## monoclinic MoNbS4 (C2/m), sheet, 1-layer
PET-OMat-S (machine-learned potential) results
remark: doubtful: it includes the strain energy of another functional's geometry
enthalpy of formation: -0.95 eV/atom

## monoclinic ordered Hf0.5Zr0.5Se2 (C2/m), sheet, 2L
r2SCAN+D3(BJ) results
remark: doubtful
electron band mass: 0.39 mₑ

## (001) tetragonal NbTa2C3 surface (I4/mmm), thickness t = 20.2 Å
DFT (PBEsol) results
remark: doubtful: it includes the strain energy of another functional's geometry
surface formation energy: 1.80 J/m2

## (10-10) wurtzite InSb surface, thickness t = 4.0 Å
HSE06 hybrid DFT results
electron affinity (EA): 3.49 eV
lab value: InSb (cubic, F-43m): electron affinity = 4.59 eV

## rhombohedral ordered Ge0.1Si0.9 (R3m), point defect Mg(Si) (site 4 of 9), substituted fraction x = 1/36
PET-OMat-S (machine-learned potential) results
ΔE_sub: 2.07 eV

## monoclinic HfSSe (P21/m)
r2SCAN+D3(BJ) results
unit-cell edge length a: 6.086 Å
b: 3.684 Å
c-axis length: 6.370 Å

## monoclinic GaSc5N6 (C2/m)
PET-MAD-S 1.6+D3(BJ) (machine-learned potential) results
shear modulus (VRH average): 156.8 GPa
Young's modulus E in the Hill approximation: 376.8 GPa

## (100) orthorhombic CoZrH3 surface (Cmcm), thickness t = 5.3 Å
DFT (PBE) results
film thickness t from the outermost nuclear positions: 3.979 Å
minimum interatomic distance: 1.599 Å

## NbS2, point defect Te(S) in a sheet, substituted fraction x = 1/24
PW91 results
remark: doubtful
electron work function: 5.13 eV

## rhombohedral Pb2RbCs7Cl12 (R32)
DFT (PBE) results
electron band mass: 1.36 mₑ

## monoclinic Al5Cu3Au2 (C2/m)
EAM (force field) results
remark: doubtful: it relaxed to a cell whose proportions differ from the given one's by over 8%
bulk modulus B_0: 95 GPa

## Sb2SeTe2 (R3m)
PET-MAD-S 1.6+D3(BJ) (machine-learned potential) results
V/N: 30.7 Å3/atom
lab value: Sb2SeTe2 (R-3m): volume = 30.32 Å³/atom (302 K, diffraction)

## In3AlP4 (P-42m), under -2.4% of biaxial strain in the (001) plane
r2SCAN meta-GGA results
computed maximum bandgap in the neighbourhood of the Fermi energy: 1.754 eV
computed energy gap between occupied and unoccupied states: 1.754 eV
lab value: In3AlP4 (alloy, P63mc): band gap = 2.05 eV (nanostructure, 300 K, cathodoluminescence)

## orthorhombic Al3PAs2 (Imm2), neutral point defect V(P), vs. pure elements, 30 atoms/cell
MACE-MPA-0 (machine-learned potential) results
ΔE_f: 3.59 eV

## Al2Cu, (100) film, about 13 Å thick
r2SCAN meta-GGA results
electron work function: 4.29 eV

## (001) monoclinic Ag2CO3 surface (P21/m), thickness t = 9.8 Å
DFT (PBE) results
remark: doubtful: it includes the strain energy of another functional's geometry
surface formation energy: 0.30 J/m2

## ZrPtSe2Te2, sheet
rSCAN results
remark: doubtful
electron affinity (EA): 4.64 eV

## wurtzite BP
DFT (PBE) results
V/N: 11.8 Å3/atom
lab value: BP (F-43m): volume = 11.77 Å³/atom (diffraction)

## trigonal BiNbCl (P3m1), sheet, 2L
r2SCAN meta-GGA results
DOS within ~0.2 eV of E_F: 0.511 states/eV per atom

## (10-10) wurtzite AlAs surface, thickness t = 7.0 Å
PBE+D3(BJ) results
remark: doubtful: it includes the strain energy of another functional's geometry
surface formation energy: 0.85 J/m2

## (010) orthorhombic Sn2In2Au surface (Fmm2), thickness t = 4.9 Å
DFT (PBE) results
electron work function: 4.27 eV

## AlCu (P21/m)
MACE-MPA-0 (machine-learned potential) results
V/N: 13.8 Å3/atom
lab value: AlCu (C2/m): volume = 14.03 Å³/atom (diffraction)

## (0001) rhombohedral Rh2S3 surface (R-3c), thickness t = 5.3 Å
HSEsol results
remark: doubtful: the step to a band edge, which was taken from another method's bands, may not hold here
computed band-gap energy: 0.63 eV
lab value: bulk Rh2S3 (Pbcn): band gap = 0.8 eV (300 K, thermal activation)

## tetragonal Sn2Hg2Ca3Sr (P-4m2)
DFT (PBEsol) results
computed energy gap between occupied and unoccupied states: 0.104 eV

## cubic Al2CoIr (Fm-3m)
DFT (PBEsol) results
enthalpy of formation: -0.79 eV/atom

## (110) tetragonal TaZrC2 surface (P4/mmm), thickness t = 6.8 Å
r2SCAN meta-GGA results
remark: doubtful: it includes the strain energy of another functional's geometry
surface formation energy: 1.52 J/m2

## Pd, (311) film, about 10 Å thick, with iron in place of the outermost palladium
DFT (PBEsol) results
electron work function: 4.30 eV

## trigonal ZrHf2S6 (P-31m), sheet, 4L
PBE+D3(BJ) results
ionisation energy: 6.30 eV

## tetragonal PdPtSi2 (P4mm), point defect Al(Si) (next to 4 Pd and 2 Pt), substituted fraction x = 1/16
DFT (PBE) results
unit-cell edge length a: 3.415 Å
c-axis length: 5.025 Å
mean dopant-site bond length (CN = 6): 2.583 Å
ΔV_atom/V_atom: 0.077 %

## (11-20) rhombohedral AlInAsSb surface (R3m), thickness t = 4.4 Å
DFT (PBE) results
average nearest-neighbor distance: 2.554 Å
film thickness t from the outermost nuclear positions: 3.197 Å
minimum interatomic distance: 2.429 Å

## rhombohedral BiSbSe2Te (R3m), sheet, 1-layer
HSE06 hybrid DFT results
remark: doubtful
electron affinity (EA): 4.55 eV

## TaGe2 (P6222), (0001) surface, 6.7 Å film
DFT (PBEsol) results
surface formation energy: 2.07 J/m2